{"compound": "davemaoite (calcium metasilicate)", "space_group": "Pm-3m", "system": "+1.5% biaxial strain in the (110) plane", "method": "DFT-PBEsol", "remark": "without LO-TO splitting", "highest zone-center phonon [cm⁻¹]": 717}
{"compound": "rutile germanium dioxide", "system": "+5.4% shear strain between [001] and [100]", "method": "rigid-ion Morse (force field)", "remark": "without LO-TO splitting", "highest zone-center phonon [cm⁻¹]": 980, "measured": "unstrained GeO2 (rutile-type, P42/mnm): highest zone-centre phonon 873 cm⁻¹ (300 K, micro-Raman spectroscopy)"}